Simulation summary

Task: estimate the DFT-PBE result for ScInN2 (space group C2/m).
Answer: formation energy from the elements -0.8 eV atom⁻¹

Task: estimate the rev-vdW-DF2 result for Ge2Sb4SeTe7 (space group Cm) (remark: doubtful: it includes the strain energy of another functional's geometry).
Answer: formation energy from the elements -0.1 eV atom⁻¹

Q: What does PW91 give for InScO3 (space group R3c)?
A: The formation energy from the elements is -2.6 eV atom⁻¹.

Q: What does DFT-r2SCAN give for AlInO3 (space group R3m) (remark: doubtful: it includes the strain energy of another functional's geometry)?
A: The formation energy from the elements is -2.6 eV atom⁻¹.

Q: What does SevenNet-l3i5 (machine-learned potential) give for an isolated sheet of SnVS3Se (space group Cm) (1 ML) (remark: doubtful: it includes the strain energy of another functional's geometry)?
A: The formation energy from the elements is -0.5 eV atom⁻¹.

Task: estimate the DFT-PBEsol result for hafnium titanate (space group P2_1).
Answer: formation energy from the elements -3.3 eV atom⁻¹
Measurements on HfTiO4 (orthorhombic alpha-PbO2 type, disordered, Pbcn) find a formation enthalpy of -2034 kJ/mol (powder, 298 K, oxide-melt solution calorimetry with tabulated oxide enthalpies).

Task: estimate the DFT-PBEsol result for SnNiAg2 (space group P4/nmm).
Answer: formation energy from the elements -0.1 eV atom⁻¹

Q: What does DFT-r2SCAN give for Ba2SrCdGe4Si (space group Cm) (remark: doubtful: it includes the strain energy of another functional's geometry)?
A: The formation energy from the elements is -0.5 eV atom⁻¹.

Q: What does DFT-PBE give for Al5Ga2 (space group R-3m)?
A: The formation energy from the elements is 0.0 eV atom⁻¹.

Task: estimate the DFT-PBE result for cubic double perovskite BYNO.
Answer: formation energy from the elements -3.1 eV atom⁻¹

Task: estimate the DFT (LDA) result for BeGeAs2 (space group R3m).
Answer: formation energy from the elements -0.1 eV atom⁻¹

Q: What does DFT-PBE give for α-sodium cobalt oxide?
A: The formation energy from the elements is -1.3 eV atom⁻¹.

Q: What does SevenNet-0 (machine-learned potential) give for Zr4C3N (space group Pm-3m)?
A: The formation energy from the elements is -1.1 eV atom⁻¹.

Q: What does DFT-PBE give for ilmenite CdSnO3 (space group R-3) (remark: doubtful: it includes the strain energy of another functional's geometry)?
A: The formation energy from the elements is -1.3 eV atom⁻¹.

Task: estimate the DFT-r2SCAN result for D023-Ga3Zr (remark: doubtful: it includes the strain energy of another functional's geometry).
Answer: formation energy from the elements -0.5 eV atom⁻¹

Q: What does PBE+D3(BJ) give for TiSSe (space group R3m)?
A: The formation energy from the elements is -1.1 eV atom⁻¹.